Simulation summary

Compound & Symmetry & System & Functional & Remark & Calculated direct band gap [eV] & measured \\
\hline
HfSn3O8 & Cmmm & -1.5% biaxial strain in the (001) plane, other dimensions held & HSE06@PBE & - & 3.623 & - \\
K$_{2}$PtC$_{2}$ & #164 & - & HSEsol & - & 1.540 & - \\
Sr2MgMoO6 & I4/m & +1.2% uniaxial strain along [100] & HSEsol & - & 3.533 & unstrained Sr2MgMoO6 (I4/m): band gap 2.7 eV (powder, diffuse reflectance) \\
ordered Cd$_{0.5}$Zn$_{0.5}$Te & #8 & (001) biaxial strain, ε = -1.5% & r2SCAN & - & 1.384 & - \\
PbTi$_{2}$SnO$_{6}$ & #123 & - & PBE & - & 1.330 & - \\
Ge2N2O & Imm2 & +3% uniaxial strain along [010] & HSE06@PBE & - & 3.888 & - \\
SnGe$_{2}$CO$_{8}$ & #35 & - & PBEsol & - & 0.925 & - \\
ordered InP$_{0.75}$As$_{0.25}$ & #38 & uniaxial strain ∥ [001]: +2% & PBEsol & - & 0.187 & - \\
GeSi3C3Sn & C2 & +4.5% biaxial strain in the (001) plane, other dimensions held & optB88-vdW & - & 0.654 & - \\
HfSnS$_{2}$Se$_{2}$ & #156 & - & LDA & - & 1.076 & - \\
W3MoO12 & Pmm2 & -3% biaxial strain in the (001) plane & PBEsol & - & 0.277 & - \\
SnSe & - & freestanding sheet, ε$_{biax}$ = +4.5% in plane & HSE06 & doubtful: the k-points may have missed a band edge, or a crossing of bands & 1.562 & - \\
GaN & P63/mmc & at 1.5 GPa & HSE06@PBE & - & 2.926 & GaN (wurtzite, P63mc) at ambient pressure: band gap 3.4 eV (optical) \\
Sb$_{3}$InSe$_{2}$Te$_{4}$ & - & freestanding sheet, in-plane uniaxial ε = +1.5%, ⊥ shortest lattice translation & LDA & - & 0.711 & - \\
ordered Cd$_{0.75}$Zn$_{0.25}$Se & #156 & -2.25% (0001) biaxial strain, out-of-plane dimension fixed & TASK & - & 2.129 & - \\
HfAsI & #156 & (0001) biaxial strain, ε = -1% & GW (G₀W₀@PBE) & - & 2.222 & - \\
CsKPtF$_{6}$ & #216 & - & GW (G₀W₀@PBEsol) & - & 6.876 & - \\
CaTiO$_{2}$Se & #156 & - & GW (G₀W₀@PBEsol) & - & 2.533 & - \\
Li$_{2}$TaSbO$_{6}$ & #12 & - & r2SCAN0 & - & 6.216 & - \\
Ga$_{3}$YN$_{4}$ & #156 & - & GW (G₀W₀@PBE) & - & 2.542 & - \\
InB$_{7}$N$_{8}$ & #35 & pressure: 4 GPa & r2SCAN+rVV10 & - & 3.019 & - \\
GeSi$_{2}$N$_{4}$ & #9 & +1% (010) biaxial strain, out-of-plane dimension fixed & PBE+D3(BJ) & - & 3.108 & - \\
monoclinic InSe & #12 & - & r2SCAN+D3(BJ) & - & 1.392 & InSe (rhombohedral, R3m): smallest direct gap 1.35 eV \\
GeBi2S2Te2 & R-3m & - & vdW-DF2 & - & 0.230 & - \\
MgSnO$_{2}$ & #99 & at the lattice parameters of CdSnO$_{2}$ & r2SCAN & - & 2.099 & - \\
ordered W$_{0.5}$Mo$_{0.5}$Te$_{2}$ & #187 & (0001) biaxial strain, ε = +1.5% & LDA+SOC & - & 0.540 & - \\
Pb$_{2}$ZrSnO$_{6}$ & #38 & +2% (001) biaxial strain, out-of-plane dimension fixed & HSE06@PBE & - & 3.333 & - \\
Ga4TeSeS2 & P3m1 & - & GW (G₀W₀@PBEsol) & - & 0.992 & - \\
ordered PbTe$_{0.5}$S$_{0.5}$ & #166 & uniaxial ε_[11$\bar{2}$0] = +2%, ε$_{⊥}$ = 0 & PBE & - & 0.599 & - \\
Na3AuH4O4 & Cm & - & HSE06@PBE & - & 1.352 & - \\
InF3 & Pm-3m & - & PBEsol & - & 4.011 & InF3 (R-3c): band gap 8.2 eV \\
AlAs & - & -4.5% (001) biaxial strain, out-of-plane dimension fixed & GW (G₀W₀@PBE) & - & 3.163 & unstrained AlAs (F-43m): smallest direct gap 3.13 eV (Γ point) \\